{"formula": "VSi2", "sg": "P6222", "case": "S_i, energetically preferred site, S with 4 Si and 4 V neighbors", "xc": "r2SCAN meta-GGA", "d_min(S-Si) [Å]": 2.19, "d_min(S-V) [Å]": 2.49, "distance from S to the nearest ideal Si lattice site [Å]": 1.66}
{"formula": "C", "sg": "Fd-3m", "case": "Mo on C's site, charge +2, Mo relaxed off the site, no free-carrier scattering, 1e20 defects/cm³", "xc": "HSE06 (partly with r²SCAN force constants) + T-matrix and Boltzmann transport", "remark": "the same calculation in r2SCAN missed its lab check on dopants that give free carriers; from a small supercell, whose images affect the defect strongly", "κ_lat(200 K) [W m⁻¹ K⁻¹]": 742, "κ_lat(400 K) [W m⁻¹ K⁻¹]": 393, "κ_lat(600 K) [W m⁻¹ K⁻¹]": 356}
{"formula": "bilayer of GaSe-type Ga2SSe (S-Ga-Ga-Se from the bottom) on H-MoTe2 in AbA CbbC stacking", "case": "registry given bottom first, anions in caps, strained to a shared lattice constant a", "xc": "HSE06-D3(BJ) on r²SCAN+rVV10 geometries", "remark": "not checked against measurements", "potential step ΔV (upper minus lower vacuum) [mV]": 254.8}
{"formula": "monoclinic HfO2(001) hydroxylated to 7.6 bridged OH groups/nm²", "case": "C atom (in C11H24N3Zr; bonded to H, 2 C and Zr) of reacted ZrCp(NMe2)3 (turned into C11H24N3Zr (with H from the slab, on Hf and O)), surface coverage 0.95 nm⁻²", "xc": "HSE06 ΔSCF on r²SCAN+rVV10 geometries", "remark": "its lab check passed, but had no case like this; other products may be lower", "BE(C 1s) relative to E_vac of the surface prior to adsorption (single-line experimental calibration) [eV]": 288.61}
{"formula": "rutile GeO2", "sg": "P42/mnm", "case": "Rh on Ge's site, net spin 1 μB at charge 0 and 0 μB at charge -1", "xc": "HISS", "remark": "such values missed their lab check", "PL FWHM (0 K, electron capture, initial charge 0) [eV]": 0.61, "full width at half maximum of the emission band at 0 K for hole capture at charge -1 [eV]": 0.60}
{"formula": "gas-phase abstraction Ir(acac)3 + OH → Ir(CH3C(O)CHC(CH2)O)(acac)2 + H2O", "case": "acac: acetylacetonate", "xc": "ωB97X-D3(BJ)", "ΔS‡ (298 K, 1 bar, doublet path, vs. separated reactants) [J/(mol K)]": -139.1, "ZPE(TS) − ΣZPE(isolated reactants) for the doublet path [kJ/mol]": -4.0}
{"formula": "MoBr4* + Si* → MoBr3* + SiBr* on Si-terminated Mo3Si(110) with a Si precoverage of 8.9 per nm²", "case": "1.35 nm² surface supercell", "xc": "harmonic transition-state theory on r²SCAN+rVV10//rev-vdW-DF2", "remark": "the same calculation in rev-vdW-DF2 missed its lab check on clean surfaces' barriers; an adsorbed state may be short-lived; only an estimate, as no saddle converged; may be too fast, as any rise to the separated fragments isn't counted", "base-10 logarithm of the per-site forward rate constant in s⁻¹ at 200 °C and unit coverages": 2.8, "base-10 logarithm of the per-site forward rate constant in s⁻¹ at 300 °C and unit coverages": 4.5, "base-10 logarithm of the per-site forward rate constant in s⁻¹ at 400 °C and unit coverages": 5.8}
{"formula": "Zn-doped Ge (Fd-3m, 3.12 at.% substitutional Zn, 1.4×10²¹ cm⁻³)", "case": "neutral dopants in a periodic supercell, undoped r2SCAN lattice parameters, without SOC, CBM taken at L", "xc": "LAK on r²SCAN geometries", "remark": "not checked against measurements", "ΔE_VBM (doped minus undoped, host cores aligned) [eV]": 0.353, "unfolded weight at the valence band edge Ev [%]": 88, "Zn contribution to the valence band maximum [%]": 6.1, "EC(doped) − EC(undoped) with the host cores aligned [eV]": 0.170, "spectral weight PKm(k) of the conduction band edge state [%]": 92, "proportion of the CBM wavefunction residing on Zn [%]": 1.2}
{"formula": "HfC", "sg": "Fm-3m", "case": "Li_Hf", "xc": "r2SCAN meta-GGA", "Bader charge on Li [e]": 0.88, "Li magnetic moment [μB]": 0, "trace of the relaxation volume tensor [Å³]": -0.4, "d_min(Li-C) [Å]": 2.40}
{"formula": "beryllium impurity at the CSL Σ5 (310)[001] symmetric tilt boundary in fcc copper", "case": "0.81 nm² per solute atom", "xc": "RPBE", "remark": "only its sign in r2SCAN was checked against measurements", "Rice-Wang strengthening energy per solute atom (positive = strengthening, negative = embrittling), solute in its most stable site on either fracture surface [eV]": 0.46}
{"formula": "non-crystalline SiO2 with 1 mol of OH per 6 mol of Si (simulation cell Si36O75H6)", "case": "reaction Si-OH + H2S → Si-SH + H2O of one molecule with one Si-OH bond, reaction at Si in 4-fold O coordination, cleaving a representative 1.61 Å bond to O that links 1 H and 1 Si at an angle of 120°", "xc": "transition-state theory on r²SCAN+rVV10", "remark": "not checked against measurements; the glass is a bond-switching model; may be several orders of magnitude too high; no tunnelling or back reaction", "base-10 logarithm of the unimolecular rate constant in s⁻¹ for reaction of the pre-reactive complex at 25 °C": -21.0, "decadic logarithm of the rate in s⁻¹, normalised per bond, with the dissolved molecules in equilibrium with 1 bar of gas at 25 °C": -21.5}
{"formula": "one Si atom on free-standing monolayer h-BN with a six-atom hole (one ring)", "xc": "HSE06-D3(BJ) on r²SCAN+rVV10 geometries", "remark": "barely checked against measurements", "atomic binding energy at the strongest binding site (free-atom reference, exothermic positive) [eV]": 6.66, "ΔE vs a pristine-sheet adatom (deepest site) [eV]": -5.89}
{"formula": "Ni2Si", "sg": "Pnma", "xc": "PBEsol on r²SCAN geometries", "formation enthalpy [eV/atom]": -0.62, "experimental value": "formation enthalpy = -141 kJ/mol (thermochemical value of Oelsen and Samson-Himmelstjerna)"}
{"formula": "an intermediate of the gas-phase ligand exchange Pt(acac)2 + SiCl4 → Pt(acac)Cl + SiCl3OC(CH3)(CHC(CH3)(O))", "case": "singlet, with both the old and the new bonds; acac: acetylacetonate", "xc": "ωB97M-V//ωB97X-D3(BJ)", "remark": "not checked against measurements", "relative enthalpy at 298 K (vs. separated reactants) [kJ/mol]": 30.0}
{"formula": "O solute at the fcc Al Σ5 (001) twist boundary", "case": "interstitial impurity, 1.25 impurity atoms per nm²", "xc": "LAK + Landauer transport", "remark": "the same calculation in r2SCAN missed its lab check on pure metals' clean boundaries; the solute changed the boundary's structure; may not be converged", "RA_doped − RA_clean [fΩ m²]": 0.040, "specific resistance [fΩ m²]": 0.342, "R̄ [%]": 33.0, "specific Landauer conductance (per unit area) [×10¹⁵ S/m²]": 0.9641}
{"formula": "GaN", "case": "P_N-Be_i, charge +2, atom: Ga with 3 N at 1.89 to 2.03 Å, 1 P at 2.20 Å and 1 Be at 2.59 Å, 2.2 Å from the defect", "xc": "PBEsol ΔSCF on r²SCAN geometries", "remark": "such values missed their lab check, which had only other elements", "ΔBE(Ga 2p) vs. defect-free bulk [eV]": 0.85}
{"formula": "one Cl atom replacing one O atom in amorphous In-Zn oxide (In:Zn atomic ratio 1:3)", "case": "mean value over the sites", "xc": "HSE06 (relaxed in HSE06)", "remark": "a learned potential made the glass; not checked against measurements; a lower hop is often missed; one hop doesn't show how mobile it is", "lowest Cl hopping barrier, q = +1 [eV]": 1.97}
{"formula": "monoclinic ZrO2", "case": "Cl_O-F_O, charge -1, spin 1/2, on the O site with 3 Zr at a mean 2.09 Å and the O site with 3 Zr at a mean 2.09 Å, about C1 symmetry, nucleus: Cl with 4 Zr at 2.41 to 3.04 Å, 1 F at 2.64 Å and 3 O at 2.64 to 2.76 Å, part of the defect, 2.49 Å from the atom with the most spin", "xc": "HSE06 hybrid DFT", "remark": "this charge is never the stable one; the isotropic part lacks core polarization; in a test radical the isotropic part was over 25% off the all-electron value", "³⁵Cl HFC tensor principal component (smallest in magnitude) [MHz]": 0.28, "chlorine-35 hyperfine interaction principal value of second-largest magnitude [MHz]": -0.88, "chlorine-35 hyperfine interaction principal value of greatest magnitude [MHz]": -1.72}
{"formula": "indium gallium oxide (amorphous, 2 In per 1 Ga)", "case": "In atom (with a share of the trapped electrons; neighbours O at 2.11, 2.12 and 2.15 Å; nearest metal In at 2.75 Å; 1.8 Å from the defect) at an O vacancy (charge 0; the missing O was bonded to 4 In; nearest metals In at 1.8 Å, In at 2.1 Å, In at 2.3 Å, In at 2.7 Å and Ga at 3.7 Å)", "xc": "HSE06 ΔSCF on r²SCAN geometries", "remark": "not checked against measurements; a learned potential made the glass", "EB(In 3d) − ⟨EB(In 3d, defect-free film)⟩ [eV]": 0.00}
{"formula": "amorphous In-Ga-Zn oxide (In:Ga:Zn = 5:1:6)", "case": "O atom (bonded to 1 In and 2 Zn; 3.53 Å from the defect) at interstitial H (charge -1; as a hydroxyl; nearest metals Zn at 2.5 Å, Zn at 2.6 Å, Ga at 2.6 Å, Zn at 2.7 Å and Zn at 3.0 Å)", "xc": "r2SCAN meta-GGA", "remark": "such values missed their lab check; a learned potential made the glass; it may ionize in a larger cell; metals trap two of the electrons, and in HSE06 such forms are almost never as stable as charge +1; includes a lasting rearrangement of the glass", "¹⁷O quadrupole coupling constant (C_Q) [MHz]": 4.90, "electric-field-gradient (EFG) asymmetry η": 0.59}
{"formula": "wz-ZnO with Zr and compensating vacancies on 4.17% and 4.17% of the cation lattice sites, respectively", "case": "zero stress, one Zn44Zr2O48 special quasirandom structure (SQS)", "xc": "r²SCAN+rVV10", "average Bader charge of Zn [e]": 1.29, "average Bader charge of Zr [e]": 2.55, "average Bader charge of O [e]": -1.29}
{"formula": "hexagonal La2O3", "sg": "P-3m1", "case": "vanadium (V, which isn't a vacancy) on La's site, net spin 3 μB at charge -1 and 4 μB at charge -2, in a metastable form at charge -2", "xc": "r2SCAN meta-GGA", "mass-weighted displacement ΔQ between charge states -1 and -2 [amu^½ Å]": 2.74, "maximum ionic displacement between the -1 and -2 charge states [Å]": 0.12}
{"formula": "BN", "sg": "P63/mmc", "case": "layered hexagonal structure, (10-10)[-12-10] shear, other stresses relaxed", "xc": "r²SCAN+rVV10", "minimum phonon frequency over q-points commensurate with a small supercell at a shear strain of 1.4% (excluding acoustic modes at Γ, imaginary given as negative) [THz]": 1.55}
{"formula": "amorphous phase of In-Ga-Zn-O with 1:4:1 cation stoichiometry", "case": "O atom (bonded to 2 Ga and 1 Zn; 3.88 Å from the defect) at an O vacancy (charge 0; the missing O was bonded to 3 Ga; nearest metals Ga at 1.2 Å, Ga at 1.7 Å, Ga at 3.0 Å, Zn at 3.1 Å and Ga at 3.5 Å)", "xc": "HSE06 on r²SCAN geometries", "remark": "such values missed their lab check; a learned potential made the glass", "¹⁷O quadrupole coupling constant (C_Q) [MHz]": 5.86}